DFT results

## MoRh4Zr5 in P4/mmm, no. 123
HSE12s results
theoretical bandgap energy: 0.0 eV

## Al3IrNbTa in P63mc, no. 186
BEEF-vdW results
theoretical bandgap energy: 0.0 eV

## MgMnO6Sc2 in R-3, no. 148, (11-20) surface plane, 7.9 Å film
HSE06 results
theoretical bandgap energy: 2.9 eV

## RhSbSe4 in C2/m, no. 12, nanosheet, 2 layers
HISS+SOC results
theoretical bandgap energy: 1.4 eV

## Ta5W in Cmmm, no. 65
HISS results
theoretical bandgap energy: 0.0 eV

## AuTiZn2 in P4/mmm, no. 123
PBEsol results
theoretical bandgap energy: 0.0 eV

## LaRu in P63/mmc, no. 194, (11-20) surface plane, 4.9 Å film
HSE06 results
theoretical bandgap energy: 0.0 eV

## C3HfNbV in P3m1, no. 156
HSE12s results
theoretical bandgap energy: 0.0 eV

## BaO3Sn2 in C2/c, no. 15, (1 1 0) surface plane, 15.0 Å film
PBEsol results
theoretical bandgap energy: 1.0 eV

## β-tungsten monoboride in Cmcm, no. 63, (1 0 0) surface plane, 9.5 Å film
HSE06 results
theoretical bandgap energy: 0.0 eV
observed: bulk WB (Cmcm): band gap = 0 eV (a metal, no gap)

## InMgRhZr in F-43m, no. 216, (1 1 0) surface plane, 4.6 Å film
r2SCAN results
theoretical bandgap energy: 0.0 eV

## ordered PbSe0.6Te0.4 in Immm, no. 71
HSE06 results
theoretical bandgap energy: 0.8 eV